Calculated properties

Q: What does DFT-PBE give for Al2BN3 in P63mc, No. 186?
A: The hole mass (harmonic mean over directions) is 0.873 m_e.

Task: estimate the HSE06@PBE result for ordered InSe0.625S0.375 in P3m1, No. 156 (shear strain of +2.25% between the [1-100] and [11-20] directions).
Answer: theoretical band gap 1.08 eV

Task: estimate the MACE-MPA-0 (machine-learned potential) result for Y2Sc3N5 in C2/m, No. 12 (uniaxial strain ∥ [100]: +1.6%).
Answer: volume 13.0 Å³ per atom

Q: What does SCAN give for α-CsPbI3 in Pm-3m?
A: The volume is 50.5 Å³ per atom.
In experiments on CsPbI3 (Pnma), the volume is 44.51 Å³/atom (295 K, diffraction).

Q: What does DFT-PBEsol give for ordered Mg0.5Hg0.5Se in Pm, No. 6 (under biaxial strain of +0.5% in the (001) plane)?
A: The theoretical band gap is 0.43 eV.

Task: estimate the DFT-PBEsol result for LuFe6Ge3Si3 in P-6m2, No. 187 (uniaxial strain ∥ [0001]: +2.4%).
Answer: density of states within about 0.4 eV of the Fermi level 0.779 states/eV per atom, spin polarisation near the Fermi level -41.44 %, largest spin moment on one atom 1.350 μB and uniaxial stress, positive in tension 6.962 GPa

Q: What does DFT-PBE give for SnCO4 in C2, No. 5?
A: The mean electron mass is 0.62 electron masses.

Task: estimate the DFT-r2SCAN result for TiMo2NbCo8 in P3m1, No. 156 (remark: doubtful: it includes the strain energy of another functional's geometry).
Answer: energy of formation -0.02 eV per atom

Task: estimate the DFT-PBEsol result for BaPbTi2O6 in P4/mmm, No. 123 (in the BaPbSn2O6 lattice) (remark: doubtful).
Answer: mean electron mass 0.69 electron masses

Q: What does DFT-PBE give for Sn5C3 in Pmm2, No. 25?
A: The energy of formation is 0.85 eV per atom.

Task: estimate the revPBE result for TaNb3As2P2 in Cm (+1% biaxial strain in the (001) plane) (remark: doubtful).
Answer: density of states within about 0.2 eV of the Fermi level 0.169 states/eV per atom

Q: What does rev-vdW-DF2 give for 2H-molybdenum ditelluride (uniaxial strain ∥ [11-20]: +2%)?
A: The energy relative to the unstrained cell is 3.311 meV/atom and the uniaxial stress, positive in tension is 2.097 GPa.